DFT results

[HSE06 hybrid DFT] Nb3WMo2, (010)-oriented slab, about 8 Å thick ({100} on the underlying tetragonal axes), with Ta for the outermost Mo: density of electronic states g(E) within roughly 0.2 eV on either side of the Fermi level = 0.725 states/eV per atom
[MS-PBEl] Ir3PtGe4 [No. 6], neutral interstitial germanium (Ge_i), 32-atom cell: density of electronic states g(E) within roughly 0.4 eV on either side of the Fermi level = 0.197 states/eV per atom
[DFT (PBEsol)] Au2SnSb2 [No. 166]: E_f = -0.1 eV per atom
[HSE06 hybrid DFT] Fr2Zn2Te3 [No. 12], (0 1 0) face, 4.5 Å film (remark: doubtful: the cells may differ in a second way, such as a distortion that only some of them made, so their differences needn't come from the stated change): computed minimum direct band gap = 2.759 eV
[r2SCAN meta-GGA] NiAs-type AlP [P63/mmc], (10-10) surface, 15.5 Å film: work function φ = 6.0 eV
[PET-MAD-S 1.6 (machine-learned potential)] Sr3ZnIn [No. 63]: E_f = -0.3 eV per atom
[DFT (PBEsol)] BaSc2ZrO6 [No. 31], lead-for-barium substitution (PbBa), 1 in 4: computed largest eigenvalue gap in the neighborhood of the Fermi level = 3.541 eV, computed highest occupied to lowest unoccupied eigenvalue gap = 3.541 eV
[PBEsol+D3(BJ)] Sr2AsPF2 [Pm]: density of electronic states g(E) within roughly 0.4 eV on either side of the Fermi level = 0.160 states/eV per atom
[r2SCAN meta-GGA] CeBr3 [No. 176] (remark: doubtful: the cell isn't fully relaxed): computed band gap = 0.4 eV; vs experiment: CeBr3 (P63/m): optical gap = 3.6 eV (film, lowest absorption peak)
[HSE06 hybrid DFT] GaTaO4 [No. 30], neutral oxygen vacancy (VO) (next to 2 Ga and 1 Ta), 24-atom cell, from the pure elements: formation energy E_f = 5.1 eV
[PET-MAD-S 1.6+D3(BJ) (machine-learned potential)] ScAlN2 [No. 99], calcium-for-scandium substitution (CaSc) (site 1 of 3), 1 in 12: energy of substitution = 4.1 eV
[DFT (PBEsol)] Mg2Ge2PSb2As [C2]: volume = 27 A^3/atom
[DFT (PBEsol)] YCoSn [No. 62], aluminum-for-cobalt substitution (AlCo), 1 in 8: energy of substitution = 0.0 eV
[HSE06 hybrid DFT] GaAl4P2As3 [No. 160], neutral arsenic vacancy (VAs) (site 3 of 3), 70-atom cell: computed largest eigenvalue gap in the neighborhood of the Fermi level = 1.491 eV, computed highest occupied to lowest unoccupied eigenvalue gap = 0.000 eV
[HSE06 hybrid DFT] PbSbO2I [No. 63], (1 0 0) face, 5.7 Å film: CBM depth below vacuum = 4.4 eV
[HSE06 hybrid DFT] Ga2Al2BAs5 [No. 160]: computed largest eigenvalue gap in the neighborhood of the Fermi level = 0.893 eV, computed highest occupied to lowest unoccupied eigenvalue gap = 0.893 eV